Simulation summary

Crystal & Space group & Case & Theory & Result & measured \\
\hline
rubidium magnesium nickel fluoride Rb₂MgNiF₆ & P4/mmm & - & r2SCAN+U & formation energy -3.10 eV per atom & - \\
perovskite FeTiO3 & Pnma & - & r2SCAN+U & calculated band gap 1.48 eV & - \\
cesium zirconium telluride Cs₂ZrTe₃ & C2/m & no spin & PBE & volume 51.7 Å³ per atom & - \\
TaOsBe intermetallic & P6̄2m & - & r2SCAN & formation energy -0.57 eV per atom & - \\
GdN & Fm-3m & - & r2SCAN & volume 15.4 Å³ per atom & volume = 15.62 Å³/atom (diffraction) \\
iron ruthenium germanide Fe₅Ru₄Ge₃ & I4/mmm & - & r2SCAN & formation energy -0.17 eV per atom & - \\
A15 V₃Au & - & - & PBE & volume 14.4 Å³ per atom & V3Au (Pm-3m): volume = 15.57 Å³/atom (diffraction) \\
SrGdCrO4 & C2/m & - & r2SCAN+U & calculated least direct gap 3.10 eV & - \\
Ce₂FeZn₆ intermetallic & Fm3̄m & - & r2SCAN & volume 19.1 Å³ per atom & - \\
CaNi₃ intermetallic & R3̄m & - & PBE & formation energy -0.17 eV per atom & - \\
barium scandium vanadium oxide Ba₂ScVO₆ & Cmc2₁ & - & r2SCAN+rVV10 & calculated band gap 3.07 eV & - \\
barium magnesium fluoride BaMgF₄ & P6̄2m & - & r2SCAN & density 4.48 g/cm³; energy above competing phases 110 meV/atom; cohesive energy 5.12 eV/atom & BaMgF4 (Cmc21): density = 4.5 g/cm³ \\
Ca2MgP2 & Ibam & - & HSE06 & calculated band gap 2.10 eV & - \\
molybdenum phosphide Mo₉P & Pmm2 & - & PBE & magnetic moment 0.00 μB per atom & - \\
yttrium scandium sulfide YScS₃ & Pnma & - & r2SCAN, on the structure from HSE06 & electronic permittivity in r2SCAN 7.22 & - \\
IrAsI & P3̄m1 & - & r2SCAN+D4 & formation energy -0.23 eV per atom & - \\
NiCrF5 & C2/c & - & r2SCAN+U & largest atomic moment 2.39 μB; magnetisation 0.00 T; lead of parallel spins over the best other order -6 meV per magnetic atom & - \\
LiCa2P & P63/mmc & - & r2SCAN+rVV10 & energy above competing phases 90 meV/atom; states at Fermi level 0.10 per eV per atom & - \\
KGaGeS₄ & Ama2 & - & HSE06 & calculated band gap 3.69 eV & - \\
Ba₃Al₂O₅Cl₂ & I4/mmm & - & r2SCAN & electronic permittivity by r2SCAN 3.58 & - \\
rock-salt GeAs & - & - & r2SCAN+D4 & magnetic moment 0.00 μB per atom & - \\
NaInSn₂ intermetallic & P2₁2₁2₁ & - & HSE06 & calculated band gap 0.50 eV & - \\
Be₂B₂O₅ & Imm2 & - & r2SCAN & formation energy -2.65 eV per atom & - \\
Eu₂SiO₄ & Cmcm & - & r2SCAN & magnetic moment 2.00 μB per atom & Eu2SiO4 (orthorhombic, Pnma): saturation moment per atom = 1.71 μB (powder, 0 K) \\
PbBiO2Br & Cmcm & - & r2SCAN & volume 20.9 Å³ per atom & - \\
chalcopyrite ZnSnAs2 & I-42d & - & HSE06 & calculated band gap 0.70 eV & band gap = 0.7 eV \\
nickel niobium fluoride NiNbF₆ & R3̄ & - & PBE & density 3.73 g/cm³; energy above competing phases 114 meV/atom; cohesive energy 4.88 eV/atom; states at Fermi level 0.54 per eV per atom & - \\
Fe4O3F5 & Cmcm & - & r2SCAN+U & formation energy -2.19 eV per atom & - \\
KIrCl₄F₂ & C2/c & - & r2SCAN & formation energy -1.36 eV per atom & - \\
KAuI3 & C2/m & - & HSE06 & calculated least direct gap 1.04 eV & - \\
sodium strontium antimonide NaSrSb & Pnma & - & r2SCAN & magnetic moment 0.00 μB per atom & - \\
Ni₂TeO₆ & P312 & transition: Néel & PBE force theorem & Curie-Weiss temperature by the force theorem -149 K & - \\